Comparing methods with experiment: lattice constant a

B2 HfPt (Pm-3m)
- calculated, PBE: 3.327 Å
- calculated, PBEsol: 3.295 Å
- experiment: 3.23 Å (diffraction)

TiS (P-6m2)
- calculated, r2SCAN: 3.266 Å
- calculated, PBEsol: 3.222 Å
- calculated, PBE: 3.267 Å
- calculated, LDA: 3.199 Å
- experiment: 3.287 Å (powder)

YbPb (P4/mmm)
- calculated, r2SCAN: 3.56 Å
- experiment: 3.596 Å (diffraction)

Ba2YPaO6 (Fm-3m)
- calculated, r2SCAN: 8.799 Å
- calculated, PBEsol: 8.742 Å
- experiment: 8.718 Å (X-ray powder camera)

Zr3Al3C5 (P63/mmc)
- calculated, PBEsol: 3.334 Å
- calculated, PBE: 3.356 Å
- calculated, r2SCAN: 3.348 Å
- experiment: 3.347 Å (powder, X-ray diffraction)

Pd2OCl2 (I41/amd)
- calculated, r2SCAN: 6.368 Å
- experiment: 6.313 Å (cell quoted from ICSD 61333)

TbNi2Al3 (P6/mmm)
- calculated, PBE: 9.026 Å
- experiment: 8.93 Å (HoNi2.6Ga2.4 type)

HoMn2Si2 (I4/mmm)
- calculated, PBEsol: 3.846 Å
- experiment: 3.909 Å (diffraction)